With GGA-PBEsol, we obtain for the (100) facet of tetragonal SrCaTi2O6 (I-42m) (d_slab = 5.4 Å) a VBM depth below vacuum of 5.68 eV.

With SCAN, we obtain for a neutral vacant S site (next to 2 Sn and 1 Zr) in a sheet of ZrSn2S6 (periodic cell with 27 atoms) (remark: doubtful) a VBM depth below vacuum of 6.27 eV.

As measured, YAu (Pm-3m) has a volume of 22.54 Å³/atom (diffraction). With GGA-PBE, we obtain for CsCl-type YAu an average volume per atom of 23.4 Å3/atom.

Calculations on a freestanding sheet of PdTa2S6 with DFT-LDA (remark: doubtful) yield a DOS near EF (about ±0.4 eV) of 0.124 states/eV per atom.

With GGA-PBEsol, we obtain for the (010) facet of orthorhombic Cd2ZnS2Se (Imm2) (d_slab = 6.1 Å) a VBM depth below vacuum of 5.51 eV.

Calculations on the (001) facet of scheelite zirconium germanate (d_slab = 13.2 Å) with GGA-PBEsol yield a VBM depth below vacuum of 7.56 eV.

Calculations on the (110) facet of L10 NiFe (P4/mmm) (d_slab = 8.7 Å) with GGA-PBEsol yield a surface energy of 2.75 J/m^2.

With r²SCAN, we obtain for a neutral vacant H site in a sheet of lithium hydroxide (periodic cell with 24 atoms) (remark: doubtful) a VBM depth below vacuum of 5.72 eV.

With r²SCAN, we obtain for the (010) surface of GeSi2C2Sn (Cm) (6.9 Å film) a surface energy of 1.34 J/m^2.

Calculations on the (100) surface of Fe3NiP2 (Pmn21) (5.3 Å film) with r²SCAN (remark: doubtful) yield a work function Φ of 4.72 eV.

With HSE06@PBE, we obtain for monoclinic Li4H8O4I2BrCl (Pm) a computed energy band gap of 5.22 eV.

Calculations on In replacing Si in orthorhombic GeSiO4 (Cmmm) (1 of 4 replaced) with PET-OMat-S (machine-learned potential) yield a substitutional energy of 5.96 eV.

Calculations on triclinic Ba4SiGe3O12 (P1) with r2SCAN0 (remark: doubtful: it includes the strain energy of another functional's geometry) yield a formation energy referenced to the P212121 phases of BaGeO3 and BaSiO3 of 2.401 meV per atom.

Calculations on a neutral Sb-on-Pd antisite in PdSb2 (Pa-3) (24-atom cell, Pd-rich) with GGA-PBEsol yield a formation energy E_f of 2.65 eV.

Calculations on the (11-20) facet of trigonal SnSi2Ge3 (P3m1) (slab thickness 6.2 Å, H-passivated) with GGA-PBE yield an electron affinity (EA) of 3.38 eV.

Calculations on orthorhombic NbVB4 (Immm) with GGA-PBEsol yield an enthalpy of formation of -0.76 eV per atom.

In experiments on Fe (Im-3m), the saturation moment per atom is 2.22 μB (bulk). With r²SCAN, we obtain for bcc iron (Im-3m) a total magnetic moment per atom of 2.66 μ_B/atom.

As measured, TiO2 (rutile, P42/mnm) has a mean surface energy of 2.2 J/m² (calorimetry). Calculations on the (010) facet of orthorhombic titanium dioxide (Pnma) (d_slab = 9.2 Å) with DFT-LDA yield a surface energy of 0.71 J/m^2.

Calculations on monoclinic Al3GaO6 (Pm) with MACE-MPA-0+D3(BJ) (machine-learned potential) yield an enthalpy of formation of -2.89 eV per atom.

With MACE-MPA-0 (machine-learned potential), we obtain for tetragonal Sr2HfZrS6 (I4/m) a max. Γ phonon freq. (computed cell) of 419.2 cm⁻¹.

Calculations on the (100) surface of SiO2 (Pna21) (5.1 Å film) with GGA-PBE yield a mean distance to the closest neighbouring atom of 1.629 angstrom, a slab thickness d between the centres of the outermost atoms of 2.462 angstrom and a shortest interatomic distance d_min of 1.611 angstrom.

With GGA-PBEsol, we obtain for Au replacing Zn in tetragonal zinc gallate (I41/amd) (1 of 4 replaced) a lattice parameter a of 5.945 angstrom, a c-axis lattice parameter of 8.480 angstrom, a ⟨d⟩ from the doped site to its 4 NNs of 2.133 angstrom and a volumetric strain based on volume per atom of 2.929 %.

With GGA-PBEsol, we obtain for a thin (010)-oriented layer of CdHgZnTe3 (film thickness ca. 9 Å, Miller indices {100} in the underlying tetragonal lattice, S substitution at the outermost Te positions) an electron affinity (EA) of 4.88 eV.

Calculations on the (010) surface of SnGe2Te3 (Cm) (8.5 Å film) with HSE06@PBE yield a computed minimum direct band gap of 0.957 eV.